Simulation summary

KBaHfTaO6 (space group F-43m), temperature: 300, grain: 20
functional: DFT (r2SCAN)
max. principal κL (300 K, BTE, r2SCAN): 9.48 W m-1 K-1
isotopically pure average lattice thermal conductivity at 300 K (r2SCAN, BTE): 9.55 W m-1 K-1
four-phonon contribution to the total scattering rate of heat-carrying phonons at 300 K (BTE, r2SCAN): 8.7 %
phonon mean free path at 50% cumulative lattice thermal conductivity at 300 K (BTE, r2SCAN): 17.3 nm
a-axis lattice thermal conductivity at 300 K (r2SCAN, phonon BTE): 9.48 W m-1 K-1
lattice contribution to the thermal conductivity along b at 300 K (Boltzmann transport, r2SCAN meta-GGA): 9.48 W m-1 K-1

monoclinic BaGeSi (space group P2₁/m)
functional: DFT (r2SCAN)
max. principal κL (300 K, BTE, r2SCAN): 1.27 W m-1 K-1

tetragonal ZnBe₃Se₄ (space group P4̄m2), temperature: 300
functional: r2SCAN+rVV10
max. principal κL (300 K, BTE, r2SCAN): 31.60 W m-1 K-1
isotopically pure average lattice thermal conductivity at 300 K (r2SCAN, BTE): 31.24 W m-1 K-1
four-phonon contribution to the total scattering rate of heat-carrying phonons at 300 K (BTE, r2SCAN): 7.0 %
phonon mean free path at 50% cumulative lattice thermal conductivity at 300 K (BTE, r2SCAN): 122.1 nm
a-axis lattice thermal conductivity at 300 K (r2SCAN, phonon BTE): 31.60 W m-1 K-1
lattice contribution to the thermal conductivity along b at 300 K (Boltzmann transport, r2SCAN meta-GGA): 31.60 W m-1 K-1

tetragonal Be₄SiAs₂Se₃ (space group I4̄m2), temperature: 300, grain: 20
functional: DFT (r2SCAN)
max. principal κL (300 K, BTE, r2SCAN): 88.01 W m-1 K-1
isotopically pure average lattice thermal conductivity at 300 K (r2SCAN, BTE): 116.97 W m-1 K-1
four-phonon contribution to the total scattering rate of heat-carrying phonons at 300 K (BTE, r2SCAN): 8.0 %
phonon mean free path at 50% cumulative lattice thermal conductivity at 300 K (BTE, r2SCAN): 141.2 nm
a-axis lattice thermal conductivity at 300 K (r2SCAN, phonon BTE): 88.01 W m-1 K-1
lattice contribution to the thermal conductivity along b at 300 K (Boltzmann transport, r2SCAN meta-GGA): 88.01 W m-1 K-1

tetragonal GaP₃N₆ (space group I4̄2d)
functional: DFT (r2SCAN)
max. principal κL (300 K, BTE, r2SCAN): 38.81 W m-1 K-1

BaTi6O13 (space group P-1)
functional: DFT (r2SCAN)
max. principal κL (300 K, BTE, r2SCAN): 2.55 W m-1 K-1

monoclinic Cu₂HgSiTe₂S₂ (space group C2)
functional: DFT (r2SCAN)
max. principal κL (300 K, BTE, r2SCAN): 1.59 W m-1 K-1
isotopically pure average lattice thermal conductivity at 300 K (r2SCAN, BTE): 1.40 W m-1 K-1
four-phonon contribution to the total scattering rate of heat-carrying phonons at 300 K (BTE, r2SCAN): 24.4 %
phonon mean free path at 50% cumulative lattice thermal conductivity at 300 K (BTE, r2SCAN): 66.0 nm
a-axis lattice thermal conductivity at 300 K (r2SCAN, phonon BTE): 1.20 W m-1 K-1
lattice contribution to the thermal conductivity along b at 300 K (Boltzmann transport, r2SCAN meta-GGA): 1.49 W m-1 K-1

hexagonal WMo₃Se₈ (space group P6̄m2)
functional: r2SCAN+rVV10
max. principal κL (300 K, BTE, r2SCAN): 50.19 W m-1 K-1

rhombohedral ScSiTe₃ (space group R3̄), temperature: 300
functional: r2SCAN+rVV10
max. principal κL (300 K, BTE, r2SCAN): 6.50 W m-1 K-1
isotopically pure average lattice thermal conductivity at 300 K (r2SCAN, BTE): 4.83 W m-1 K-1
four-phonon contribution to the total scattering rate of heat-carrying phonons at 300 K (BTE, r2SCAN): 5.7 %
phonon mean free path at 50% cumulative lattice thermal conductivity at 300 K (BTE, r2SCAN): 61.9 nm
a-axis lattice thermal conductivity at 300 K (r2SCAN, phonon BTE): 6.50 W m-1 K-1
lattice contribution to the thermal conductivity along b at 300 K (Boltzmann transport, r2SCAN meta-GGA): 6.50 W m-1 K-1

3R-WS₂, temperature: 300
functional: r2SCAN+rVV10
max. principal κL (300 K, BTE, r2SCAN): 197.83 W m-1 K-1
isotopically pure average lattice thermal conductivity at 300 K (r2SCAN, BTE): 180.19 W m-1 K-1
four-phonon contribution to the total scattering rate of heat-carrying phonons at 300 K (BTE, r2SCAN): 4.8 %
phonon mean free path at 50% cumulative lattice thermal conductivity at 300 K (BTE, r2SCAN): 337.1 nm
a-axis lattice thermal conductivity at 300 K (r2SCAN, phonon BTE): 197.83 W m-1 K-1
lattice contribution to the thermal conductivity along b at 300 K (Boltzmann transport, r2SCAN meta-GGA): 197.83 W m-1 K-1
observed: WS2 (P63/mmc): thermal conductivity = 124 W/(m K) (in the basal plane, 295 K)

rhombohedral Na₄Sn₂Sb₂IBr (space group R3m), temperature: 300
functional: r2SCAN+rVV10
max. principal κL (300 K, BTE, r2SCAN): 1.18 W m-1 K-1
isotopically pure average lattice thermal conductivity at 300 K (r2SCAN, BTE): 0.99 W m-1 K-1
four-phonon contribution to the total scattering rate of heat-carrying phonons at 300 K (BTE, r2SCAN): 19.0 %
phonon mean free path at 50% cumulative lattice thermal conductivity at 300 K (BTE, r2SCAN): 10.1 nm
a-axis lattice thermal conductivity at 300 K (r2SCAN, phonon BTE): 1.18 W m-1 K-1
lattice contribution to the thermal conductivity along b at 300 K (Boltzmann transport, r2SCAN meta-GGA): 1.18 W m-1 K-1

monoclinic YScO₂(O₂) (space group Cm), temperature: 300
functional: DFT (r2SCAN)
max. principal κL (300 K, BTE, r2SCAN): 13.66 W m-1 K-1
isotopically pure average lattice thermal conductivity at 300 K (r2SCAN, BTE): 12.19 W m-1 K-1
four-phonon contribution to the total scattering rate of heat-carrying phonons at 300 K (BTE, r2SCAN): 3.3 %
phonon mean free path at 50% cumulative lattice thermal conductivity at 300 K (BTE, r2SCAN): 32.7 nm
a-axis lattice thermal conductivity at 300 K (r2SCAN, phonon BTE): 13.64 W m-1 K-1
lattice contribution to the thermal conductivity along b at 300 K (Boltzmann transport, r2SCAN meta-GGA): 11.69 W m-1 K-1

cubic Zn₃NF₃ (space group Pm3̄m), temperature: 300
functional: DFT (r2SCAN)
max. principal κL (300 K, BTE, r2SCAN): 5.76 W m-1 K-1
isotopically pure average lattice thermal conductivity at 300 K (r2SCAN, BTE): 5.81 W m-1 K-1
four-phonon contribution to the total scattering rate of heat-carrying phonons at 300 K (BTE, r2SCAN): 17.1 %
phonon mean free path at 50% cumulative lattice thermal conductivity at 300 K (BTE, r2SCAN): 18.2 nm
a-axis lattice thermal conductivity at 300 K (r2SCAN, phonon BTE): 5.76 W m-1 K-1
lattice contribution to the thermal conductivity along b at 300 K (Boltzmann transport, r2SCAN meta-GGA): 5.76 W m-1 K-1

CuB4As3S2 (space group I-4m2), temperature: 300
functional: DFT (r2SCAN)
max. principal κL (300 K, BTE, r2SCAN): 32.22 W m-1 K-1
isotopically pure average lattice thermal conductivity at 300 K (r2SCAN, BTE): 25.70 W m-1 K-1
four-phonon contribution to the total scattering rate of heat-carrying phonons at 300 K (BTE, r2SCAN): 8.9 %
phonon mean free path at 50% cumulative lattice thermal conductivity at 300 K (BTE, r2SCAN): 87.6 nm
a-axis lattice thermal conductivity at 300 K (r2SCAN, phonon BTE): 32.22 W m-1 K-1
lattice contribution to the thermal conductivity along b at 300 K (Boltzmann transport, r2SCAN meta-GGA): 32.22 W m-1 K-1

tetragonal GaSbO₄ (space group I4₁md), temperature: 300
functional: DFT (r2SCAN)
max. principal κL (300 K, BTE, r2SCAN): 28.28 W m-1 K-1
isotopically pure average lattice thermal conductivity at 300 K (r2SCAN, BTE): 25.33 W m-1 K-1
four-phonon contribution to the total scattering rate of heat-carrying phonons at 300 K (BTE, r2SCAN): 3.0 %
phonon mean free path at 50% cumulative lattice thermal conductivity at 300 K (BTE, r2SCAN): 66.9 nm
a-axis lattice thermal conductivity at 300 K (r2SCAN, phonon BTE): 23.46 W m-1 K-1
lattice contribution to the thermal conductivity along b at 300 K (Boltzmann transport, r2SCAN meta-GGA): 23.46 W m-1 K-1

tetragonal Ag₂MgSiTe₄ (space group I4̄), temperature: 300
functional: r2SCAN+rVV10
max. principal κL (300 K, BTE, r2SCAN): 0.86 W m-1 K-1
isotopically pure average lattice thermal conductivity at 300 K (r2SCAN, BTE): 0.85 W m-1 K-1
four-phonon contribution to the total scattering rate of heat-carrying phonons at 300 K (BTE, r2SCAN): 27.7 %
phonon mean free path at 50% cumulative lattice thermal conductivity at 300 K (BTE, r2SCAN): 30.5 nm
a-axis lattice thermal conductivity at 300 K (r2SCAN, phonon BTE): 0.86 W m-1 K-1
lattice contribution to the thermal conductivity along b at 300 K (Boltzmann transport, r2SCAN meta-GGA): 0.86 W m-1 K-1